How well do first-principles methods describe Ti4MnBi2 (I4/mcm)?

Lattice constant c
- calculated, DFT-PBEsol: 4.94 Å
- calculated, DFT-PBE: 5.03 Å
- lab: 4.978 Å (X-ray diffraction)
- lab: 4.986 Å (tetragonal V4SiSb2-type, 300 K, powder X-ray diffraction)

Band gap
- calculated, DFT-HSE06: 0.00 eV
- calculated, rMS-RPBEl: 0.00 eV
- calculated, DFT-PBEsol: 0.00 eV
- calculated, DFT-r2SCAN: 0.00 eV
- calculated, r²SCAN+rVV10: 0.00 eV
- lab: 0 eV (a metal, no gap)

Lattice constant a
- calculated, DFT-PBE: 10.54 Å
- calculated, DFT-PBEsol: 10.39 Å
- lab: 10.495 Å (tetragonal V4SiSb2-type, 300 K, powder X-ray diffraction)